DFT results

compound  theory  mean atomic volume [Å^3/atom]  lab value
fluorite CaF2  PBE  14.0  volume = 13.58 Å³/atom (diffraction)